| Crystal | Symmetry | Case | Theory | Result | observed |
|---|---|---|---|---|---|
| wurtzite aluminum nitride | - | Mn substitutional on Al | r2SCAN, against HSE06's band edges | EC − ED 3.76 eV; acceptor energy level EA measured from the top of the valence band 2.71 eV; deepest defect transition level, from the nearer of the VBM and CBM 2.71 eV | - |
| AlZnPSe | Pmn2₁ | - | r2SCAN+rVV10 | bulk elastic modulus 78 GPa | - |
| Cu₅Pt₆ | P1 | - | r2SCAN meta-GGA | enthalpy of formation -0.1 eV/atom | - |
| Li2AcCu9 | R-3m | (0001) surface, slab: large | r2SCAN meta-GGA | ΔE_S* (r2SCAN) -2.43 eV | - |
| CuTaO3 | R-3c | - | r2SCAN, averaged at 300 K, over all directions | average effective mass of holes 3.51 m_0 | - |
| Sr3GaP3 | Cmce | - | r2SCAN meta-GGA | enthalpy of formation -1.2 eV/atom | - |
| ZnSr₂Ge₂O₇ melilite | - | - | HSE06 hybrid DFT | calculated bandgap 5.0 eV | band gap 4.31 eV (powder, 295 K, diffuse reflectance) |
| dititanium nitride (Ti₂N) | P3̄1m | (112̄2) surface | r2SCAN meta-GGA | surface formation energy 2.3 J/m^2 | - |